First-principles data

Ir3Ni2PtCu3 (P31m) / SCAN / volume per atom: 12.5 Å³/atom
cubic barium metastannate (Pm-3m) / PBE / volume per atom: 14.5 Å³/atom; vs experimental value: volume = 13.87 Å³/atom (diffraction)
In3AsSbP (Cmc21) / PET-OMat-S (machine-learned potential) / volume per atom: 25.7 Å³/atom
In3Al2P3As2 (R3m) / PET-MAD-S 1.6 (machine-learned potential) / volume per atom: 24.6 Å³/atom
GeSiO4 (I41md) / PBEsol / volume per atom: 8.6 Å³/atom
In2Al8P5Sb4As (Cm) / PBE / volume per atom: 25.6 Å³/atom
ScNbSi2 (Pmn21) / PBE / volume per atom: 16.6 Å³/atom
AlIn3Se4 (P1) / r2SCAN+D3(BJ) / volume per atom: 26.5 Å³/atom